Simulation summary

According to DFT-PBE, orthorhombic TaVCSn (Pmm2) (at p = 10 GPa) has a volume per atom of 16 Å³/atom.
According to RPBE, HfTi2N3 (C2/m) (Immm order) has a volume per atom of 11 Å³/atom.
According to revPBE, monoclinic Sn4Ge3Si5 (Cm) has a volume per atom of 29 Å³/atom.
At the DFT-PBE level, Cd2SSe (P3m1) (-3.6% biaxial strain in the (0001) plane) shows a volume per atom of 27 Å³/atom.
According to revPBE, trigonal HfZrN2 (P3m1) has a volume per atom of 12 Å³/atom.
At the DFT-PBE level, cubic CoNiO2 (Fd-3m) (remark: doubtful) shows a volume per atom of 9 Å³/atom.
According to PW91, orthorhombic RuNbO4 (Cmmm) has a volume per atom of 11 Å³/atom.
According to r²SCAN+rVV10, trigonal Zr2Si4C5Ge (P3m1) has a volume per atom of 13 Å³/atom.
At the DFT-PBEsol level, monoclinic HfTi2VSe8 (P2/m) shows a volume per atom of 21 Å³/atom.
At the SevenNet-0+D3(BJ) (machine-learned potential) level, rhombohedral RbNaF2 (R-3m) shows a volume per atom of 17 Å³/atom.
Experimentally, AgAsSe2 (R-3m) has a volume of 22.54 Å³/atom (diffraction). At the DFT-PBEsol level, AgAsSe2 (R-3m) shows a volume per atom of 21 Å³/atom.
According to DFT-PBEsol, tetragonal Al3Cu (I4/mmm) has a volume per atom of 15 Å³/atom.
When HgSe (F-43m) is measured, the volume is 28.07 Å³/atom (diffraction). According to DFT-r2SCAN, rock salt HgSe has a volume per atom of 24 Å³/atom.
At the rVV10 level, tetragonal Ti2CS2 (I4/mmm) shows a volume per atom of 18 Å³/atom.
At the DFT-PBE level, monoclinic RuNiCu2 (Cm) (-2% equibiaxial strain in (100)) shows a volume per atom of 12 Å³/atom.
According to DFT-PBE, tetragonal YSiGeNbO8 (I-4m2) has a volume per atom of 12 Å³/atom.
According to DFT-PBEsol, tetragonal ZrMoS5 (I4mm) has a volume per atom of 35 Å³/atom.
When PbS (Fm-3m) is measured, the volume is 25.86 Å³/atom (120 K, diffraction). According to DFT-PBE, galena (PbS) (Fm-3m) has a volume per atom of 27 Å³/atom.
According to DFT-r2SCAN, tetragonal Sr2TiNbO6 (P4/mmm) (ε_[110] = +2.4%, uniaxial) has a volume per atom of 13 Å³/atom.
At the DFT-PBEsol level, rhombohedral AgNiAsCl (R3m) (+1.6% equibiaxial strain in (0001)) shows a volume per atom of 18 Å³/atom.
At the DFT-PBEsol level, orthorhombic In2Ga2P3Sb (Amm2) shows a volume per atom of 25 Å³/atom.
When ZnS (F-43m) is measured, the volume is 19.09 Å³/atom (diffraction). At the DFT-PBE level, zinc blende ZnS shows a volume per atom of 20 Å³/atom.
Experimentally, TaN (P-62m) has a volume of 11.34 Å³/atom (diffraction). According to DFT-PBEsol, hexagonal TaN (P-62m) has a volume per atom of 11 Å³/atom.
At the DFT-r2SCAN level, monoclinic Au4N3Cl3 (C2) shows a volume per atom of 19 Å³/atom.